crystal, symmetry, functional, atomic volume [Å³ per atom], lab value
tetragonal Sn₂GaTaO₆, P4/mmm, SevenNet-l3i5 (machine-learned potential), 12.8, -
hexagonal ZrRh₃B₂, P6/mmm, PBE, 12.8, -
trigonal Zn₅HgSe₅Te, P3m1, PBEsol, 24.4, -
ilmenite-type LiNbO3, R-3, PBEsol, 11.0, volume 11.26 Å³/atom (diffraction)
hexagonal manganese monosulfide (MnS), P6₃/mmc, LDA, 13.3, MnS (F-43m): volume 21.95 Å³/atom (diffraction)
trigonal Cd₆S₃Te₂Se, P31m, PBE, 29.8, -
hexagonal TaSiC₂, P6₃mc, MACE-MPA-0 (machine-learned potential), 12.5, -
orthorhombic Sc₆InN₇, Immm, PET-MAD-S 1.6 (machine-learned potential), 11.5, -